Simulation summary

## EuPbHfTiO6 [F-43m, No. 216]
LAK results
magnetization M: 0.70 μB/atom

## Cs3LaBr6 [Fm-3m]
PET-OMAD-S (machine-learned potential) results
formation energy from the elements: -1.80 eV atom⁻¹

## Al2AsSb [R3m], +0.75% biaxial strain in the (0001) plane
PET-OMat-S (machine-learned potential) results
minimum optical phonon frequency ω_min at the Γ point (imaginary modes negative): 59.23 cm-1

## ordered Sn0.75Ge0.25O [C2/m, No. 12], at 3 GPa
rev-vdW-DF2 results
lattice constant a: 23.11 Å
unit-cell parameter b: 4.486 Å
lattice parameter c: 5.042 Å
ρ_calc: 6.407 g/cm^3
average nearest-neighbor distance ⟨dNN⟩: 2.074 Å
min. Ge–1NN distance: 1.914 Å

## Li-Co-Sn compound LiCo2Sn [Fm-3m, No. 225], on the lattice of LiPd2Sn
DFT (LDA) results
magnetization M: 0.00 μB/atom

## ordered PtGe0.5Si0.5 [Pmn21, No. 31], +0.75% uniaxial strain along [010]
DFT-PBEsol results
lattice constant a: 3.614 Å
unit-cell parameter b: 5.748 Å
lattice parameter c: 5.992 Å
ρ_calc: 13.10 g/cm^3
average nearest-neighbor distance ⟨dNN⟩: 2.462 Å
min. Ge–1NN distance: 2.501 Å

## L12 Fe3Pt [Pm-3m, No. 221]
DFT-PBEsol results
lattice constant a: 3.672 Å
ρ_calc: 12.16 g/cm^3
average nearest-neighbor distance ⟨dNN⟩: 2.596 Å
measured: a = 3.727 Å (Cu3Au type (L1_2))

## Ta-Ag-Al compound Ta6AgAl [Pm-3, No. 200], +1.5% biaxial strain in the (001) plane, other dimensions held
DFT-PBE results
electronic density of states near the Fermi level (within about 0.2 eV): 1.387 states/eV per atom

## InTiCN [R3m, No. 160]
DFT-PBE results
V/N: 11.7 Å³ per atom

## WMo3O12 [Pm], +4.5% biaxial strain in the (001) plane
rev-vdW-DF2 results
lattice constant a: 4.043 Å
unit-cell parameter b: 3.889 Å
lattice parameter c: 13.32 Å
ρ_calc: 5.261 g/cm^3
average nearest-neighbor distance ⟨dNN⟩: 1.790 Å
min. Mo–1NN distance: 1.684 Å

## MnFe2Pd3 [P4/mmm]
PET-OMat-S (machine-learned potential) results
V/N: 14.2 Å³ per atom

## tantalum niobium oxide (TaNbO5) [Pmc21, No. 26], -1.5% biaxial strain in the (010) plane
DFT-r2SCAN results
lattice constant a: 3.503 Å
unit-cell parameter b: 12.23 Å
lattice parameter c: 5.490 Å
ρ_calc: 4.996 g/cm^3
average nearest-neighbor distance ⟨dNN⟩: 1.854 Å
min. O–1NN distance: 1.795 Å

## GeSi2O6 [C222], +2% biaxial strain in the (100) plane
optB88-vdW results
calculated direct band gap: 4.224 eV

## TaN [P63/mmc]
DFT-r2SCAN results
V/N: 10.8 Å³ per atom
measured: volume = 9.89 Å³/atom (diffraction)

## ordered In0.75Al0.25As [Cc, No. 9]
DFT-PBE results
formation energy from the elements: -0.29 eV atom⁻¹

## AlPN2 [P3m1]
DFT (LDA) results
remark: doubtful: it includes the strain energy of another functional's geometry
formation energy from the elements: -0.56 eV atom⁻¹